Simulation summary

hexagonal diamond Si(0001) surface in P63/mmc, 9.5 Å film, hydrogen-capped; SCAN; calculated lowest direct bandgap: 1.776 eV; vs measured: bulk Si (diamond, Fd-3m): smallest direct gap 3.4 eV (approximate)
HfO2 in P42/nmc, (100) surface, 3.5 Å film; PBE+rVV10L; calculated lowest direct bandgap: 3.931 eV; vs measured: bulk HfO2 (phase not stated): smallest direct gap 5.9 eV
PtSnS(001) surface in P213, 12.2 Å film; PBE (remark: doubtful: the gap is so narrow that the bands may be crossed or inverted); calculated lowest direct bandgap: 0.164 eV
B2AsSb(11-20) surface in R3m, 7.0 Å film; HSE06; calculated lowest direct bandgap: 1.530 eV
ZrSn2S6 in C2/m, sheet, 2 layers; r²SCAN+D3(BJ); calculated lowest direct bandgap: 1.686 eV
ScBiSb2Te6 in Cm; HSE06; calculated lowest direct bandgap: 0.912 eV
anatase-type ZrO2 in I41/amd, (110) surface, 8.5 Å film; HSE06@PBE; calculated lowest direct bandgap: 5.617 eV; vs measured: bulk ZrO2 (monoclinic, P21/c): smallest direct gap 5.3 eV (electron energy loss spectroscopy)
alpha-cristobalite-like CO2 in P41212, (001) surface, 4.2 Å film; r2SCAN; calculated lowest direct bandgap: 6.099 eV
Rb2SnO2 in P212121; PBE0@PBE; calculated lowest direct bandgap: 3.780 eV
CdZnS2 in P3m1; PBE; calculated lowest direct bandgap: 1.434 eV
B4N3P in Cm, (010) surface, 5.5 Å film; PBEsol (remark: doubtful: the cells may differ in a second way, such as a distortion that only some of them made, so their differences needn't come from the stated change); calculated lowest direct bandgap: 2.614 eV
Ga2Al3NP4 in Cm; HSE06@PBE; calculated lowest direct bandgap: 1.976 eV